Computed values

Compound & Symmetry & Case & Method & Remark & Result & measured \\
\hline
HfNbN2 & Pmma & - & DFT-PBEsol & - & DOS within ~0.4 eV of E$_{F}$ 0.397 states/eV per atom & - \\
Cu (copper) & Fm$\bar{3}$m & - & DFT (LDA) & - & DOS within ~0.4 eV of E$_{F}$ 0.276 states/eV per atom & - \\
ZrBr$_{3}$ (zirconium tribromide) & P6$_{3}$/mcm & - & DFT-r2SCAN & doubtful & DOS within ~0.4 eV of E$_{F}$ 0.230 states/eV per atom & - \\
TiNbCN & P$\bar{6}$m2 & - & DFT-PBEsol & - & DOS within ~0.4 eV of E$_{F}$ 0.485 states/eV per atom; Voigt–Reuss–Hill shear modulus 86.65 GPa; E$_{VRH}$ 232.4 GPa; C$_{11}$ 318.2 GPa; C$_{12}$ 257.2 GPa; C$_{13}$ 107.1 GPa & TiNbCN (alloy, Fm-3m): Young's modulus 460 GPa (sound velocity) \\
Si6GeC3Sn2 & Cm & - & DFT-r2SCAN & doubtful & DOS within ~0.4 eV of E$_{F}$ 0.092 states/eV per atom & - \\
costibite cobalt antimony sulfide & - & neutral S antisite on the Sb site (S$_{Sb}$), 24-atom host supercell & DFT-PBE & - & DOS within ~0.4 eV of E$_{F}$ 0.329 states/eV per atom & - \\
TaWTe$_{4}$ & P$\bar{6}$m2 & - & DFT (LDA) & - & DOS within ~0.4 eV of E$_{F}$ 0.447 states/eV per atom & - \\
TiSeS & P-3m1 & - & GFN1-xTB (tight binding) & doubtful: it relaxed to a cell whose proportions differ from the given one's by over 8% & DOS within ~0.4 eV of E$_{F}$ 0.785 states/eV per atom & - \\
Ni3Sn & Pmmn & neutral Ni vacancy (site 1 of 2), 32-atom cell & DFT-PBEsol & - & DOS within ~0.4 eV of E$_{F}$ 0.805 states/eV per atom & - \\
spinel Cu2GeO4 & I41/amd & - & vdW-DF-cx & - & DOS within ~0.4 eV of E$_{F}$ 0.589 states/eV per atom & - \\
CoAl & R-3m & neutral Al-on-Co antisite, 32-atom cell & DFT (LDA) & - & DOS within ~0.4 eV of E$_{F}$ 0.910 states/eV per atom; electron spin polarization in an energy window around E$_{F}$ -17.68 %; total magnetization of the cell 5.894 μB; highest spin moment of any atom 0.512 μB & - \\
CoCdSb$_{4}$ & P2$_{1}$/c & - & WC & - & DOS within ~0.4 eV of E$_{F}$ 0.624 states/eV per atom; Voigt–Reuss–Hill shear modulus 27.95 GPa; E$_{VRH}$ 75.13 GPa; frequency of the highest optical mode at Γ in the computed cell 262.5 cm-1 & - \\
Cu$_{2}$NF & P$\bar{4}$m2 & neutral F vacancy (V$_{F}$), 32-atom host supercell & DFT-PBEsol & - & DOS within ~0.4 eV of E$_{F}$ 0.371 states/eV per atom & - \\
infinite-layer CaCuO$_{2}$ & - & - & vdW-DF2 & - & DOS within ~0.4 eV of E$_{F}$ 0.171 states/eV per atom & - \\
BaAl$_{4}$ & I4/mmm & neutral Al vacancy (V$_{Al}$) (4-fold site), 45-atom host supercell & PBE+D3(BJ) & - & DOS within ~0.4 eV of E$_{F}$ 0.285 states/eV per atom & - \\
Ge$_{2}$SiC & Pmm2 & P replacing C (P$_{C}$), 6.25% P doping & DFT-PBE & doubtful: the cells may differ in a second way, such as a distortion that only some of them made, so their differences needn't come from the stated change & DOS within ~0.4 eV of E$_{F}$ 0.209 states/eV per atom & - \\
AlB2-type manganese diboride & - & - & DFT-PBE & - & DOS within ~0.4 eV of E$_{F}$ 0.252 states/eV per atom; highest spin moment of any atom 2.343 μB & ordered moment 2.6 μB (for Mn, 77 K) \\
FeCo$_{4}$Ni & P3m1 & Ga replacing Co (Ga$_{Co}$) (site 4 of 4), 6.25% Ga-doped, under +1% (0001) epitaxial strain & DFT-PBEsol & - & DOS within ~0.4 eV of E$_{F}$ 1.106 states/eV per atom; electron spin polarization in an energy window around E$_{F}$ -43.75 %; total magnetization of the cell 34.8 μB; highest spin moment of any atom 2.356 μB & - \\
Nb$_{3}$B$_{4}$ & Immm & Cr replacing Nb (Cr$_{Nb}$) (12-fold site), 16.7% Cr-doped, under -2% (001) epitaxial strain & DFT-PBE & - & DOS within ~0.4 eV of E$_{F}$ 0.358 states/eV per atom; electron spin polarization in an energy window around E$_{F}$ 6.34 %; total magnetization of the cell 1.024 μB; highest spin moment of any atom 1.008 μB & - \\
HfTi2TaSi8 & Pm & neutral Si vacancy (site 3 of 8), 24-atom cell & DFT-PBEsol & - & DOS within ~0.4 eV of E$_{F}$ 0.304 states/eV per atom & - \\
ZrCl$_{3}$ (zirconium trichloride) & P6$_{3}$/mcm & - & r²SCAN+D3(BJ) & - & DOS within ~0.4 eV of E$_{F}$ 0.258 states/eV per atom & - \\
LiSb & P4/mmm & neutral Sb antisite on the Li site (Sb$_{Li}$), 32-atom host supercell & DFT (LDA) & doubtful & DOS within ~0.4 eV of E$_{F}$ 0.309 states/eV per atom & - \\
hcp Mg & P63/mmc & - & PBE+D3(BJ) & - & DOS within ~0.4 eV of E$_{F}$ 0.313 states/eV per atom & - \\
ordered Ta$_{5}$Ge$_{1.5}$Si$_{1.5}$ & Fmm2 & neutral Ge vacancy (V$_{Ge}$) (next to 1 Si and 8 Ta), 32-atom host supercell & revTPSS & - & DOS within ~0.4 eV of E$_{F}$ 0.365 states/eV per atom & - \\
MoVS$_{4}$ & P$\bar{6}$m2 & - & PBE+D3(BJ) & - & DOS within ~0.4 eV of E$_{F}$ 0.292 states/eV per atom; electron spin polarization in an energy window around E$_{F}$ -19.24 %; highest spin moment of any atom 0.697 μB & - \\
TiTaCo$_{6}$ & P4/mmm & - & DFT-PBE & - & DOS within ~0.4 eV of E$_{F}$ 1.166 states/eV per atom & - \\
NbWMo$_{2}$S$_{8}$ & Pmm2 & - & r²SCAN+rVV10 & - & DOS within ~0.4 eV of E$_{F}$ 0.214 states/eV per atom & - \\
Nb2CN & P-6m2 & Sb substituting for Nb, 5.56% Sb & DFT-PBEsol & - & DOS within ~0.4 eV of E$_{F}$ 0.474 states/eV per atom & - \\
Mg$_{2}$WB$_{6}$ & P6/mmm & - & DFT-PBE & - & DOS within ~0.4 eV of E$_{F}$ 0.234 states/eV per atom & - \\
tetragonal PbVO$_{3}$ & - & - & DFT-r2SCAN & - & DOS within ~0.4 eV of E$_{F}$ 0.091 states/eV per atom; electron spin polarization in an energy window around E$_{F}$ 99.86 %; highest spin moment of any atom 0.712 μB & - \\
W3ReO12 & P4/mmm & - & DFT-PBEsol & doubtful & DOS within ~0.4 eV of E$_{F}$ 0.116 states/eV per atom & - \\
Nb$_{3}$Cl$_{8}$ (triniobium octachloride) & P$\bar{3}$m1 & neutral Cu interstitial defect (Cu$_{i}$), 44-atom host supercell & PBE+D3(BJ) & doubtful & DOS within ~0.4 eV of E$_{F}$ 0.234 states/eV per atom & - \\